Simulation summary

Q: What does HISS give for tetragonal BaSrPb (space group P4/nmm, #129) (remark: without LO-TO splitting)?
A: The ω_max(Γ) is 133 1/cm.

Q: What does DFT (PBEsol) give for trigonal Co7Au2 (space group P-31m, #162) (remark: without LO-TO splitting)?
A: The ω_max(Γ) is 301 1/cm.

Task: estimate the r²SCAN+D3(BJ) result for monoclinic Si2H2Cl4 (space group P21/c, #14) (at 2 GPa) (remark: without LO-TO splitting).
Answer: ω_max(Γ) 2324 1/cm

Q: What does HSE06 hybrid DFT give for hexagonal Zr2RuSi3 (space group P63/mmc, #194) (remark: without LO-TO splitting)?
A: The ω_max(Γ) is 431 1/cm.

Task: estimate the rVV10 result for C7H4Cl2O (space group P21) (remark: without LO-TO splitting).
Answer: ω_max(Γ) 3128 1/cm

Task: estimate the DFT (PBEsol) result for thortveitite-type indium disilicate (remark: without LO-TO splitting).
Answer: ω_max(Γ) 1131 1/cm
Measurements on it find a highest zone-centre phonon of 1175 cm⁻¹ (infrared spectroscopy).

Task: estimate the SevenNet-0 (machine-learned potential) result for monoclinic Mn2FeNi6 (space group C2/m, #12) (remark: without LO-TO splitting).
Answer: ω_max(Γ) 255 1/cm

Q: What does DFT (PBEsol) give for dolomite CaMgC2O6 (space group R-3) (+0.8% uniaxial strain along [11-20]) (remark: without LO-TO splitting)?
A: The ω_max(Γ) is 1437 1/cm.
In experiments on unstrained CaMgC2O6 (R-3), the highest zone-centre phonon is 1441 cm⁻¹ (295 K, Raman).

Q: What does SevenNet-l3i5 (machine-learned potential) give for hexagonal BaNi2Ge (space group P63/mmc, #194) (remark: without LO-TO splitting)?
A: The ω_max(Γ) is 238 1/cm.

Task: estimate the r²SCAN+D3(BJ) result for rhombohedral sodium hexachloropalladate(IV) (space group R-3, #148) (remark: without LO-TO splitting).
Answer: ω_max(Γ) 337 1/cm

Q: What does MACE-MPA-0 (machine-learned potential) give for Pb3HgSTe3 (space group R3m) (remark: without LO-TO splitting)?
A: The ω_max(Γ) is 194 1/cm.

Task: estimate the PET-OMat-S (machine-learned potential) result for cubic Nb6CoPt (space group Pm-3, #200) (remark: without LO-TO splitting).
Answer: ω_max(Γ) 295 1/cm